First-principles data

Crystal, Symmetry, System, Theory, Remark, Result, measured
Ti₄AuN₃, P6₃/mmc, -, PET-OMat-S (machine-learned potential), -, K0 205 GPa, -
NaGeF₂Br, P2₁/m, -, rev-vdW-DF2, -, mh* (harmonic average over directions) 1.744 m₀, -
ordered Ga₀.₂Al₀.₈N, I4̄, "(100)-oriented surface, 7.0 Å thick film", TASK, -, electron affinity 4.16 eV, -
Hf₃Ta₂NbN₆, P3m1, "neutral Nb vacancy, 48-atom host supercell", HSE06 hybrid DFT, -, density of electronic states g(E) within roughly 0.4 eV on either side of the Fermi level 0.183 states/eV per atom, -
Sc₂MnNiO₆, P2₁/c, "(010)-oriented surface, 8.0 Å thick film", PBEsol+U, not the ground state, electron affinity 4.87 eV, -
AlB2-type NbB2, P6/mmm, "Br substituting for B, 25% Br", DFT (PBEsol), -, density of electronic states g(E) within roughly 0.4 eV on either side of the Fermi level 0.449 states/eV per atom, -
Sc₃Pd₂Ni, P4/mmm, "neutral Ni vacancy, 24-atom host supercell", vdW-DF3-opt1, -, density of electronic states g(E) within roughly 0.4 eV on either side of the Fermi level 0.755 states/eV per atom, -
Sn₃S₃Se₂Te, Cm, -, HSE06+D3, -, calculated bandgap 0.66 eV, -
SrZnOTe, Cmc2₁, "(100)-oriented surface, 6.4 Å thick film", DFT (PBEsol), -, specific surface energy 0.47 J m⁻², -
Sc2In3AlN6, Pmm2, "neutral Sc-on-In antisite (site 3 of 3), 48-atom cell", HSE06 hybrid DFT, -, calculated widest gap in the density of states around EF 2.202 eV; calculated energy gap between occupied and unoccupied states 2.202 eV, -
Sr₂Ag₄ZnSn₃, P4̄m2, "neutral Ag vacancy (site 3 of 3), 30-atom host supercell", DFT (PBEsol), -, density of electronic states g(E) within roughly 0.4 eV on either side of the Fermi level 0.468 states/eV per atom, -
RbNaTeBr₆, P312, -, DFT (PBEsol), -, a 7.356 Å; c 7.341 Å; theoretical density 3.453 g/cm³; average nearest-neighbor distance ⟨dNN⟩ 2.814 Å; shortest interatomic distance 2.710 Å, -
Cs₃PoSe, P6̄, "Po-site Sb (site 2 of 2), site fraction 1/6", r2SCAN meta-GGA, -, net spin magnetization integrated over the cell 1 μB, -
Sr₃YZn₄, P4/mmm, "(110)-oriented surface, 10.6 Å thick film", HISS, -, density of electronic states g(E) within roughly 0.2 eV on either side of the Fermi level 0.674 states/eV per atom, -
RhPt4, R-3m, "(0001) surface, 11.2 Å film", r2SCAN+SOC, doubtful: it includes the strain energy of another functional's geometry, specific surface energy 1.55 J m⁻², -
Fe₄PdNi₇, P1̄, -, r2SCAN meta-GGA, -, magnetic moment per atom 1.44 μB/atom, -
Ir₃NiB₃, R3̄, "neutral antisite Ni on the Ir sublattice, 28-site supercell, all Δμ = 0 relative to the elemental phases", r2SCAN meta-GGA, -, E_f 0.10 eV, -
ScIrCoIn, F4̄3m, "(110)-oriented surface, 4.4 Å thick film", r2SCAN+SOC, -, magnetic moment per atom 0.35 μB/atom, -
ZrMoN2, P31m, "(10-10) surface, 15.1 Å film", DFT (PBEsol), -, E_vac − EF 3.54 eV, -
CrRu2, Pnma, "(010) surface, 8.0 Å film", N12, -, E_vac − EF 4.53 eV, -
Li₆LaCeBi₄, C2/m, -, HISS, -, largest on-site spin moment 1.008 μB, -
BeP₂, C2/c, -, r2SCAN meta-GGA, -, a 10.05 Å; lattice constant b 10.05 Å; c 7.917 Å; β (conventional cell) 108.4 °, -
RbAgInCl₆, C2, "(100)-oriented surface, 10.4 Å thick film", r2SCAN meta-GGA, -, E_vac − EF 6.59 eV, -
PrTlTe₂, R3̄m, "(112̄0)-oriented surface, 4.5 Å thick film", DFT (PBEsol), -, largest on-site spin moment 2.081 μB, -
Cd₃Zn₂S₃Te₂, I4̄m2, "(100)-oriented surface, 6.3 Å thick film", r2SCAN meta-GGA, -, specific surface energy 0.38 J m⁻², -
Ni₂ZrGe₂, P4/nmm, -, DFT (PBEsol), -, enthalpy of formation -0.63 eV/atom, -
Y₂TiPd₉, P4/mmm, "neutral Pd vacancy (site 4 of 4), 24-atom host supercell", MS-PBEl, -, density of electronic states g(E) within roughly 0.4 eV on either side of the Fermi level 0.424 states/eV per atom, -
Zr₂PdGe₂, P4/mbm, -, r2SCAN+D3(BJ)-ATM, -, average volume per atom 17.7 A^3/atom, -
L12 TaIr₃, -, -, rev-vdW-DF2, -, density of electronic states g(E) within roughly 0.4 eV on either side of the Fermi level 0.415 states/eV per atom, -
SmNi₃Ge₃, I4/mmm, -, DFT (PBEsol), -, density of electronic states g(E) within roughly 0.4 eV on either side of the Fermi level 1.499 states/eV per atom; spin polarization near EF 66.36 %; largest on-site spin moment 5.324 μB, -
LiO, P6̄m2, -, HSE06 hybrid DFT, -, average volume per atom 8.2 A^3/atom, LiO (P63/mmc): volume = 8.47 Å³/atom (diffraction)
Sr₂ScZrO₆, P2₁/c, "(010)-oriented surface, 11.6 Å thick film", HISS, doubtful: it includes the strain energy of another functional's geometry, specific surface energy 1.06 J m⁻², -